Simulation summary

With GFN1-xTB (tight binding), we obtain for rutile titanium dioxide (P42/mnm, #136) (at 12 gigapascals) an average volume per atom of 8.6 Å³/atom. Measurements on TiO2 (P42/mnm) at ambient pressure find a volume of 10.41 Å³/atom (diffraction).
With PBE, we obtain for TaNbVN3 (Pm, #6) an average volume per atom of 10.2 Å³/atom.
With PET-OMat-S+D3(BJ) (machine-learned potential), we obtain for chromium vanadate-III (remark: not the ground state) an average volume per atom of 11.9 Å³/atom. Measurements on it find a volume of 11.38 Å³/atom (diffraction).
Calculations on In (I4/mmm) with PBEsol yield an average volume per atom of 25.7 Å³/atom. Measurements on In (I4/mmm) find a volume of 26.14 Å³/atom (diffraction).
With RPBE, we obtain for cadmium sulfide (P63mc, #186) (at 12 gigapascals) an average volume per atom of 22.9 Å³/atom. In the lab, CdS (F-43m) at ambient pressure shows a volume of 24.81 Å³/atom (diffraction).
With RPBE, we obtain for A7 antimony an average volume per atom of 33.3 Å³/atom. Experiment gives Sb (R-3m) a volume of 30.20 Å³/atom (diffraction).
With PBE, we obtain for SrHfO3 (Cmcm) (+1% uniaxial strain along [100]) an average volume per atom of 14.0 Å³/atom.
Calculations on ZnGeN2 (P3m1) (+2.4% uniaxial strain along [11-20]) with PET-OMAD-S (machine-learned potential) yield an average volume per atom of 11.6 Å³/atom. In the lab, unstrained ZnGeN2 (Pna21) shows a volume of 11.40 Å³/atom (diffraction).
With PBEsol, we obtain for SnAs2Te4 (I-4m2, #119) an average volume per atom of 29.1 Å³/atom.
Calculations on Ba2ZrPbO6 (Fm-3m, #225) ((001) plane strained biaxially by -1%) with PBEsol yield an average volume per atom of 15.0 Å³/atom.
Calculations on Ga2AlSbAs2 (Cm, #8) ((001) plane strained biaxially by -1%) with r2SCAN yield an average volume per atom of 24.4 Å³/atom.
With PBEsol, we obtain for SnC2O6 (C2, #5) an average volume per atom of 9.9 Å³/atom.
Calculations on InSbNAs (P3m1, #156) with PBE yield an average volume per atom of 23.4 Å³/atom.
Calculations on In2TeP (Imma, #74) (at 2 gigapascals) with r2SCAN+D3(BJ) yield an average volume per atom of 25.3 Å³/atom.
Calculations on W7Mo (P-4m2, #115) with GFN1-xTB (tight binding) yield an average volume per atom of 17.8 Å³/atom.
With SevenNet-l3i5 (machine-learned potential), we obtain for NaSnS2 (Imma, #74) an average volume per atom of 22.4 Å³/atom.